DFT results

Q: What does GGA-PBEsol give for bismuth antimonate in Cmmm (+0.8% isotropic strain within the (001) plane) (remark: without LO-TO splitting)?
A: The top zone-centre optical mode is 675 cm-1.
When unstrained BiSbO4 (C2/c) is measured, the highest zone-centre phonon is 783 cm⁻¹ (powder, Raman).

Q: What does LDA give for Zn2GeTe3 in P3m1 (remark: without LO-TO splitting)?
A: The top zone-centre optical mode is 201 cm-1.

Q: What does r²SCAN give for a 2D form of HfSSe?
A: The ionisation energy is 6.0 eV.

Q: What does GGA-PBEsol give for SnSi2CGe2 in P3m1 (P = 8 GPa)?
A: The mean atomic volume is 16 Å^3/atom.

Q: What does r²SCAN give for PdPtNi2Si4 in Pm?
A: The density of states within about 0.2 eV of the Fermi energy is 0.248 states/eV per atom.

Q: What does GFN1-xTB (tight binding) give for SnSi3CGe3 in Cm (-1% uniaxial strain along [100]) (remark: doubtful: the gap is so narrow that the bands may be crossed or inverted)?
A: The calculated energy gap is 0.1 eV.

Q: What does GGA-PBEsol give for Ge2Sc2Te5 in P-3m1?
A: The effective mass of electrons is 0.47 mₑ.

Q: What does r²SCAN give for PbTi2SiO8 in P3m1 (P = 4 GPa)?
A: The effective mass of electrons is 0.85 mₑ.

Task: estimate the GGA-PBEsol result for ScNbSn4 in I422 (+1.5% isotropic strain within the (110) plane).
Answer: lattice strain perpendicular to the (110) planes -0.996 %

Task: estimate the PET-MAD-S 1.6 (machine-learned potential) result for B1 lanthanum nitride.
Answer: mean atomic volume 18 Å^3/atom
Experiment gives it a volume of 18.50 Å³/atom (diffraction).

Task: estimate the r²SCAN result for CsBiF4 in R-3m (remark: without LO-TO splitting).
Answer: top zone-centre optical mode 433 cm-1

Q: What does MACE-MPA-0 (machine-learned potential) give for SnZn2Se3 in Immm (remark: without LO-TO splitting)?
A: The top zone-centre optical mode is 142 cm-1.